high-temperature Li3InBr6 by HSE => calculated smallest valence-to-conduction band separation at the same k-point 3.63 eV
orthorhombic sodium cadmium selenide (Na2CdSe2) (Pbcn), metal: Na by r²SCAN => reduction potential vs. Na 1.08 V, first-step Na uptake capacity 94 mAh/g, oxidative decomposition voltage relative to sodium metal 1.81 V, gravimetric capacity from sodium released in the initial oxidation step 28 mAh/g
tetragonal BaMgGa3 intermetallic (I-4m2) by r2SCAN+rVV10 => volumetric mass density 5.27 g/cm³, decomposition energy (negative if stable) -2 meV per atom, cohesive energy of the solid 3.09 eV atom⁻¹, electronic DOS g(E_F) 0.36 per eV per atom
orthorhombic AgInSeS (I2_12_12_1) by r²SCAN => volume 26 A^3/atom
orthorhombic barium magnesium bismuth antimonide (Ba2MgBiSb) (Pmc2_1) by HSE => magnetic moment per atom 0.0 μB per atom
rhombohedral RbZn2(BO3)Br2 (R32) by HSE => calculated band gap 5.3 eV; vs experimental value: optical gap = 5.79 eV (UV absorption edge)
orthorhombic strontium erbium oxide (SrEr2O4) (Pnma) by HSE (remark: 4f levels left out) => calculated smallest valence-to-conduction band separation at the same k-point 5.35 eV
orthorhombic sodium copper hafnium sulfide (NaCuHfS3) (Cmcm) by HSE => calculated band gap 1.6 eV; vs experimental value: NaCuHfS3 (Pnma): band gap = 1.5 eV (powder, diffuse reflectance)
Na2MnIrO6 (R3) by a learned potential, which relaxed it where DFT didn't => volume V from ML-potential-only geometry optimization 11.72 A^3/atom, ΔE_f (MLIP-only relaxation) -1.414 eV atom⁻¹, E_hull (ML potential only, no DFT relaxation) 28 meV per atom
tetragonal NaGdW2O8 (I-4) by r²SCAN => ΔE_f -2.7 eV atom⁻¹
CrFeNi2 (P42/mmc) by r²SCAN => volume 11 A^3/atom
tetragonal cesium technetium phosphide (CsTc2P2) (I4/mmm) by GGA-PBE => ΔE_f -0.4 eV atom⁻¹